First-principles data

Cr-W compound CrW2 (space group C2/m, monoclinic) / r2SCAN meta-GGA / volume 14.5 Å³/atom
ordered GaAs0.5Sb0.5 (space group Cm, monoclinic), -3% [100] uniaxial strain / DFT (PBEsol) / volume 25.0 Å³/atom
SnSTe (space group I212121, orthorhombic) / r2SCAN meta-GGA / volume 35.3 Å³/atom
ordered Ti0.2Zr0.8 (space group I4/m, tetragonal) / TM / volume 21.8 Å³/atom
Ba2IrZnO6 (barium iridium zinc oxide) (space group Fm-3m, cubic) / DFT-LDA (remark: not the ground state; doubtful) / volume 12.7 Å³/atom
Y2VAsO8 (space group I-4m2) / PET-OMat-S (machine-learned potential) / volume 13.6 Å³/atom
TaNbInC (space group P-3m1) / DFT-LDA / volume 15.2 Å³/atom
Sn3SSe5 (space group P3m1, trigonal) / r2SCAN+rVV10 / volume 25.8 Å³/atom
Nb-V-Mn compound NbVMn2 (space group Fm-3m, cubic) / r2SCAN meta-GGA (remark: doubtful: a missing or small moment may come from starting with too little spin, or none) / volume 12.9 Å³/atom
Ti2VC3 (titanium vanadium carbide) (space group P4/mmm, tetragonal) / r2SCAN+SOC / volume 9.7 Å³/atom
Mn-Fe-Co compound MnFe2Co3 (space group P4/mmm, tetragonal), +2.4% biaxial strain parallel to (110) / MACE-MPA-0 (machine-learned potential) / volume 12.1 Å³/atom
Mo-Pd-Zn compound MoPd2Zn (space group I4/mmm, tetragonal) / HSE06 hybrid DFT / volume 14.6 Å³/atom
Pb7Ge4Si (space group P3m1, trigonal) / DFT (PBEsol) / volume 31.9 Å³/atom
HfNbC2 (hafnium niobium carbide) (space group R-3m, rhombohedral), +3% biaxial strain parallel to (11-20) / DFT (PBEsol) / volume 12.1 Å³/atom
CsCo2P2 (cesium cobalt phosphide) (space group I4/mmm, tetragonal), -0.8% [001] uniaxial strain / HSE06 hybrid DFT / volume 19.1 Å³/atom
AgTl4AlSe8 (silver thallium aluminum selenide) (space group P-42m, tetragonal) / CAM-B3LYP / volume 30.4 Å³/atom
Hf-Zr-Mo-Rh compound HfZrMoRh (space group P4mm, tetragonal), at a pressure of 9 GPa / PET-OMat-S (machine-learned potential) / volume 17.1 Å³/atom
Mo4Ti4C3N (space group I4mm, tetragonal) / MACE-MPA-0 (machine-learned potential) / volume 12.2 Å³/atom
Tl2MgCaBrCl5 (space group P1, triclinic), at a pressure of 1 GPa / DFT-LDA (remark: doubtful) / volume 24.8 Å³/atom
SrTiO3 (strontium titanium oxide) (space group R-3, rhombohedral), -1.5% biaxial strain parallel to (10-10) / PET-OMAD-S+D3(BJ) (machine-learned potential) / volume 12.4 Å³/atom; vs measured: unstrained SrTiO3 (Pm-3m): volume = 11.91 Å³/atom (diffraction)
Ba3BPO3 (space group P63/mmc, hexagonal) / DFT-LDA / volume 21.1 Å³/atom; vs measured: volume = 22.13 Å³/atom (diffraction)
TaW2C2 (tantalum tungsten carbide) (space group C2/m, monoclinic) / PET-OMat-S (machine-learned potential) / volume 12.1 Å³/atom
BaSrHf3S8 (space group Cm) / DFT (PBEsol) / volume 25.6 Å³/atom
Sr2SiF8 (space group C2/m, monoclinic), +1% [001] uniaxial strain / DFT-LDA / volume 13.4 Å³/atom